First-principles data

* NiLaCa [I4mm]: BLYP DOS near EF (about ±0.2 eV) 1.162 states/eV per atom
* SnSi2Ge2 [Cm]: HSE12s calculated electronic band gap 0.72 eV
* TlAl₂Ir₃Mn₃Ta₃ [Imm2], (001) in-plane biaxial strain of -2.25%, no out-of-plane cell relaxation: PET-OMat-S (machine-learned potential) (remark: without LO-TO splitting) highest-frequency Γ mode without LO–TO splitting 346 1/cm
* ordered Ga₀.₅Al₀.₅P [P3m1], sheared by +3.6% between the [11̄00] and [0001] axes: r2SCAN strain energy 3.603 meV per atom, shear stress τ 1.569 GPa
* ordered Ga₀.₂₅Al₀.₇₅N [P4̄3m], ε_biax = -0.75% in the (111) plane: TASK calculated electronic band gap 4.66 eV [observed: Ga0.25Al0.75N (alloy, wurtzite, P63mc): band gap 5.25 eV (film, 300 K, deep-UV photoluminescence)]
* ordered In₀.₇₅Ga₀.₂₅Te₀.₂₅S₀.₇₅ [Pm]: r2SCAN (remark: without LO-TO splitting) highest-frequency Γ mode without LO–TO splitting 336 1/cm
* Pd₃Co [P4/mmm], ε_biax = -2% in the (001) plane: PBEsol+DMFT calculated electronic band gap 0.00 eV
* ordered PbS₀.₅Se₀.₅ [C2/m]: r2SCAN average distance d_avg from Pb to the 6 nearest atoms 3.039 Å
* CdBa₂Te₂F₂ [P4̄m2]: PBEsol calculated direct gap Eg,dir 1.726 eV
* zinc blende ZnS [F4̄3m], (110) in-plane biaxial strain of +2%, no out-of-plane cell relaxation: GW (G0W0 from HSE06) calculated direct gap Eg,dir 3.644 eV [observed: unstrained ZnS (F-43m): band gap 3.7 eV (295 K, optical transmission)]
* Al5C3N [P63mc], -1% uniaxial strain along [11-20]: vdW-DF3-opt2 strain energy 1.067 meV per atom, uniaxial stress (tension positive) -2.913 GPa
* Al₃AsSb₂ [P3m1], (0001) in-plane biaxial strain of -2.4%, no out-of-plane cell relaxation: LDA calculated electronic band gap 0.62 eV
* HgLi₄P₂ [R3̄m]: r2SCAN hole effective mass (harmonic mean over directions) 0.613 m0
* Sn₂CdPbSe₄ [P2/m], -1.5% uniaxial deformation along [100]: HSE06 strain energy 1.075 meV per atom, uniaxial stress (tension positive) -0.800 GPa
* ordered Ba₀.₅Sr₀.₅SO₄ [R3̄]: MACE-MPA-0+D3(BJ) (machine-learned potential) volume per atom 14.8 Å³/atom
* PdGeS₄ [P2/m]: r2SCAN+rVV10 (remark: doubtful) hole effective mass (harmonic mean over directions) 0.721 m0